Simulation summary

DFT-PBEsol run on PdSi4 (space group Ccce) finished: mean atomic volume = 15.0 Å3/atom
PET-OMat-S (machine-learned potential) run on tetragonal La2Cu3Al4Ge (space group P-4m2) finished: mean atomic volume = 19.2 Å3/atom
OFR2 run on CaTi2In4 (space group I4/mmm) finished: mean atomic volume = 21.7 Å3/atom
vdW-DF-cx run on cubic MoCd6 (space group Fm-3m) finished: mean atomic volume = 21.0 Å3/atom
r2SCAN+rVV10 run on tetragonal NbRhNi2 (space group P4/mmm) finished: mean atomic volume = 12.8 Å3/atom
SevenNet-l3i5 (machine-learned potential) run on Cu3SbS4 (space group P-43m), P-42m order (remark: doubtful: a label or description may not fit the structure that was computed) finished: mean atomic volume = 19.9 Å3/atom; vs observed: Cu3SbS4 (I-42m): volume = 19.55 Å³/atom (diffraction)
HSE12 run on tetragonal AgIn5 (space group I4/mcm), at 2 GPa finished: mean atomic volume = 24.1 Å3/atom
DFT-PBEsol run on SrBaSb (space group I4/mmm) finished: mean atomic volume = 37.6 Å3/atom
rVV10 run on Ba3BiAs4 (space group Immm), +0.75% uniaxial strain along [001] finished: mean atomic volume = 34.6 Å3/atom
MACE-MPA-0 (machine-learned potential) run on tetragonal ZrTi5Fe4Cu2 (space group I4/mmm) finished: mean atomic volume = 14.0 Å3/atom
DFT-r2SCAN run on tetragonal Hf5N4 (space group I4/m) finished: mean atomic volume = 12.7 Å3/atom
SevenNet-0 (machine-learned potential) run on rhombohedral SbGaBr6 (space group R-3) finished: mean atomic volume = 32.1 Å3/atom
DFT-HSE06 run on trigonal MgTiF6 (space group P-31c) finished: mean atomic volume = 12.6 Å3/atom
PET-MAD-S 1.6 (machine-learned potential) run on Nb11Mo (space group Immm) finished: mean atomic volume = 18.0 Å3/atom
DFT-PBEsol run on rhombohedral MgZn3S2Se2 (space group R3m) finished: mean atomic volume = 21.6 Å3/atom
DFT-r2SCAN run on rhombohedral AuInSe2 (space group R-3m) finished: mean atomic volume = 27.6 Å3/atom
DFT-PBEsol run on triclinic Li4In2Al2Se3S5 (space group P1) finished: mean atomic volume = 22.3 Å3/atom
PET-OMAD-S (machine-learned potential) run on monoclinic ZnPb2S2Se (space group C2) finished: mean atomic volume = 24.2 Å3/atom
DFT-PBEsol run on orthorhombic CaZn2O3 (space group Immm), at 5 GPa finished: mean atomic volume = 11.1 Å3/atom
DFT-PBEsol run on trigonal MnRh3Ga2 (space group P-3m1), parallel spin alignment finished: mean atomic volume = 13.4 Å3/atom
PET-OMAD-S (machine-learned potential) run on tetragonal Ti3Zn (space group I4/mmm) finished: mean atomic volume = 15.6 Å3/atom
SevenNet-0 (machine-learned potential) run on La2PbTiO6 (space group R3) finished: mean atomic volume = 16.1 Å3/atom
DFT-HSE06 run on triclinic InGaB2P4 (space group P1) finished: mean atomic volume = 16.6 Å3/atom
optPBE-vdW run on hexagonal UCuGe (space group P-6m2) finished: mean atomic volume = 19.6 Å3/atom